When Hf2ReS3Se3 in Cm (+1% biaxial strain in the (001) plane, other dimensions held) is calculated with HSE06+D3(BJ), the calculated band gap is 0.0 eV.

When SnZnMn₆ in P-6m2 is calculated with PET-OMat-S (machine-learned potential) (remark: not the ground state), the elastic constant C44 is 56.98 GPa, the Poisson's ratio νH in the Hill approximation is 0.303, the polycrystalline longitudinal sound velocity is 4.393 km s⁻¹, the isotropic aggregate VS is 2.337 km s⁻¹ and the Debye temperature (elastic) is 328.9 K.

When CoCs₂SeSF in Cm ([11-20] axis strained by +2%, remaining dimensions unchanged) is calculated with r2SCAN (remark: doubtful), the hole eff. mass (directional harmonic avg.) is 2.051 m₀.

When CoMo₂ in I4/mcm is calculated with EAM (force field), the elastic constant C44 is 131.9 GPa, the Poisson's ratio νH in the Hill approximation is 0.284, the polycrystalline longitudinal sound velocity is 6.592 km s⁻¹, the isotropic aggregate VS is 3.618 km s⁻¹ and the Debye temperature (elastic) is 494.5 K.

As measured, IrMo3 (Pm-3n) has a band gap of 0 eV (a metal, no gap). When IrMo₃ in Pm-3n is calculated with M06-SX, the calculated band gap is 0.0 eV.

Experimentally, PdTiGe (P-62m) at ambient pressure has a volume of 15.52 Å³/atom (293 K, diffraction). When PdTiGe in Pnma (external pressure of 10 GPa) is calculated with r2SCAN, the mean atomic volume is 15 Å³/atom.

When Hf2Sn2S5Se3 in P3m1 is calculated with r2SCAN+D3(BJ), the mean atomic volume is 24 Å³/atom.

We ran SevenNet-0+D3(BJ) (machine-learned potential) on SnNaPO₅ in C2/c and found that its E_form is -2.1 eV/atom.